First-principles data

Al₉PdAg₅Ca₆ (space group Cm), two solute atoms near each other by DFT (r2SCAN) → DOS near E_F (about ±0.4 eV) 0.418 states/eV per atom
Cs2Ni3S4 (space group Fmmm), (110) surface, 10.1 Å film by PET-OMat-S (machine-learned potential) → γ_surf 0.64 J/m2
FeCoSi (space group P-62m), (10-10) surface, 20.3 Å film by HISS (remark: doubtful: it includes the strain energy of another functional's geometry) → γ_surf 2.03 J/m2
β-Y2Si2O7 (space group C2/m), Nb substituting for Si, 1 in 6 by hybrid DFT (HSE06) → length of lattice vector a 6.825 Å, unit cell dimension b 9.104 Å, lattice parameter c 4.852 Å, mean dopant–neighbour distance over the 4 closest atoms 1.916 Å, ΔV/V (per-atom volumes) 3.075 %
Mg4Pd3 (space group R-3), neutral Mg vacancy (next to 7 Mg and 7 Pd), 28-atom cell, Mg-rich by PET-MAD-S 1.6 (machine-learned potential) (remark: doubtful: a label or description may not fit the structure that was computed) → formation energy E_f 0.08 eV
V₂Se₃ (space group Cm), Mn(V) defect (site 2 of 3), 1 in every 12 substituted by r2SCAN+rVV10 → calculated E_gap (HOMO-LUMO) 0.000 eV
(110)-oriented ordered Hf₀.₅Zr₀.₅Ga surface (space group I4₁md), thickness t = 4.1 Å by DFT (LDA) (remark: doubtful: it includes the strain energy of another functional's geometry) → γ_surf 1.98 J/m2
(112̄0)-oriented YLaGeSe surface (space group R3m), thickness t = 8.4 Å by WC (remark: doubtful: it includes the strain energy of another functional's geometry) → γ_surf 1.16 J/m2
Ga2Al3N5 (space group C2/m), (100) surface, 9.8 Å film by DFT (PBEsol) → electron affinity 2.92 eV
(100)-oriented InCuTe₂ surface (space group Pmn2₁), thickness t = 6.6 Å by GW (G0W0 from PBE) → calculated minimum direct energy gap 1.272 eV; vs lab value: bulk InCuTe2 (I-42d): band gap 1.0 eV
(112̄0)-oriented Bi₂SnHg surface (space group R3̄m), thickness t = 8.8 Å by optB86b-vdW (remark: doubtful: it includes the strain energy of another functional's geometry) → γ_surf 0.52 J/m2
Mn₂Ba₂As₂O (space group C2/m) by r2SCAN+rVV10 → largest on-site spin moment 3.817 Bohr magnetons